According to DFT-r2SCAN, Ag<sub>2</sub>Co<sub>2</sub>AlGaO<sub>6</sub> in Pmm2 (remark: not the ground state; doubtful: it includes the strain energy of another functional's geometry) has a formation energy of -1.38 eV/atom.

According to DFT (LDA), Zr<sub>2</sub>TiSi<sub>3</sub>O<sub>12</sub> in P2 (remark: doubtful) has a hole mass (harmonic mean over directions) of 2.226 m_e.

According to DFT-PBE, Bi<sub>i</sub>[0] in Li<sub>2</sub>BiAsO<sub>6</sub> in R3 (40-atom cell) has a net spin moment of the cell of 0.998 μB and a largest spin moment on one atom of 0.176 μB.

According to DFT (LDA), HfZrCl<sub>8</sub> in P2 (remark: doubtful: it includes the strain energy of another functional's geometry) has an energy of mixing from HfCl4 and ZrCl4 in the P2/c structure of -0.136 meV/atom.

According to MEAM (force field), the (110) face of copper (3.9 Å film) has a surface energy of 1.41 J/m2. Experimentally, Cu (Fm-3m) has a mean surface energy of 1.725 J/m².

According to DFT-r2SCAN, ZrRe2 in P63/mmc has a formation energy of -0.42 eV/atom.

At the DFT-PBEsol level, the (010) face of SiGe<sub>2</sub>N<sub>4</sub> in P2<sub>1</sub>/m (7.6 Å film) shows a calculated band gap of 0.94 eV.

According to DFT-r2SCAN, NbMoIr<sub>2</sub>Si<sub>2</sub> in Pmc2<sub>1</sub> (remark: doubtful) has a volume of 14.6 Å³/atom.

According to DFT-PBE, a neutral O interstitial in NaAg2 in Fd-3m (24-atom cell, Ag-rich) has a formation energy of -0.81 eV.

At the DFT-PBE level, the (11-20) face of AlBP<sub>2</sub> in P3m1 (7.0 Å film) shows a calculated band gap of 1.16 eV.

According to PBE+D3(BJ), Mo<sub>2</sub>WS<sub>6</sub> in Cm has a highest zone-centre vibration of the computed cell of 455.8 cm⁻¹ and an energy of mixing from MoS2 and WS2 in the R3m structure of -2.243 meV/atom.

At the DFT-PBEsol level, the (11-20) surface of Nb2CN in R-3m (7.9 Å film) shows a work function of 3.60 eV.

According to GW (G₀W₀@PBE), Al<sub>3</sub>InSb<sub>2</sub>As<sub>2</sub> in Cmm2 has a calculated band gap of 0.96 eV.

According to DFT-PBE, N<sub>C</sub> in niobium carbide in I4/mmm (under +1.6% of biaxial strain in the (001) plane, 1 in 16) has a density of states within about 0.4 eV of the Fermi level of 0.376 states/eV per atom.

At the DFT-PBEsol level, the (11-20) surface of TaNbP2 in P-6m2 (9.9 Å film) shows a work function of 4.11 eV.

According to DFT (LDA), a nanosheet of WHfSe<sub>4</sub> in Cm (1 layer) (remark: doubtful: it includes the strain energy of another functional's geometry) has a formation energy of -0.73 eV/atom.

According to PW91, the (11-20) face of InGaAlSb<sub>3</sub> in P3m1 (4.4 Å film) (remark: doubtful: it includes the strain energy of another functional's geometry) has a surface energy of 0.35 J/m2.

At the DFT-r2SCAN level, HfZrBr<sub>3</sub>Cl<sub>5</sub> in P1 (remark: doubtful: it includes the strain energy of another functional's geometry) shows a formation energy of -1.98 eV/atom.

At the SevenNet-l3i5 (machine-learned potential) level, the (001) face of zinc metastannate in C2/m (7.5 Å film) shows a surface energy of 0.78 J/m2.

At the DFT-PBE level, the (110) surface of Pb2SSe in P4/mmm (9.2 Å film) shows an ionization potential of 4.44 eV.

According to r2SCAN+D3(BJ), Cu substituting for Ca (site 3 of 3) in rhombohedral Ca3SiO5 in R3m (1 in 9) has a net spin moment of the cell of 1 μB and a largest spin moment on one atom of 0.569 μB.

According to DFT-r2SCAN, the (100) face of TaW<sub>2</sub>Si<sub>6</sub> in C2/m (4.0 Å film) has a mean distance to the nearest neighbour of 2.418 Å, a distance between the film's outermost nuclei of 2.824 Å and a shortest distance between two atoms of 2.276 Å.

At the DFT-r2SCAN level, the (110) surface of Ni3Sn4 in C2/m (7.7 Å film) shows a density of states within about 0.2 eV of the Fermi level of 0.635 states/eV per atom.

At the HSE06@PBE level, rutile-type zirconia shows a calculated smallest direct gap of 5.626 eV. Measurements on ZrO2 (monoclinic, P21/c) find a smallest direct gap of 5.3 eV (electron energy loss spectroscopy).

According to HSE06@PBE, the (0001) face of β-germanium nitride in P6<sub>3</sub>/m (4.7 Å film) has an electron affinity of 5.59 eV.

According to DFT-PBEsol, Ni<sub>2</sub>InBi in Pmn2<sub>1</sub> has a density of states within about 0.2 eV of the Fermi level of 0.589 states/eV per atom.

According to DFT-r2SCAN, C<sub>i</sub>[0] in Ti<sub>7</sub>WC<sub>4</sub> in R3m (24-atom cell, from the pure elements) has a formation energy of -2.35 eV.

According to DFT-PBEsol, Cd<sub>Hg</sub> in LaHg in P4/mmm (under +3% of biaxial strain in the (001) plane, 6.25% Cd) has a lattice constant a of 3.957 Å, a lattice constant c of 3.669 Å, a mean distance from the doped site to its 14 nearest neighbours of 3.559 Å and a change in volume per atom of 0.327 %.

At the PBE+D3(BJ) level, Re<sub>3</sub>MoS<sub>5</sub>Se<sub>3</sub> in Pm shows a density of 8.042 g/cm³, a mean distance to the nearest neighbour of 2.420 Å, a lattice constant a of 5.614 Å, a lattice constant b of 3.102 Å, a lattice constant c of 12.47 Å and a β of the conventional cell of 90.71 °.

According to DFT-PBE, VCoSi in F-43m has a lowest optical phonon at the zone centre (negative if imaginary) of 296.5 cm⁻¹ and a birefringence (extraordinary less ordinary index) of 0.000.

At the DFT-PBEsol level, the (10-10) face of wurtzite zinc selenide (13.8 Å film) shows an electron affinity of 4.05 eV. Experimentally, ZnSe (F-43m) has an electron affinity of 4.09 eV (300 K).

According to DFT (LDA), the (111) face of cubic rubidium hexabromostannate (6.4 Å film) has an ionization potential of 6.27 eV.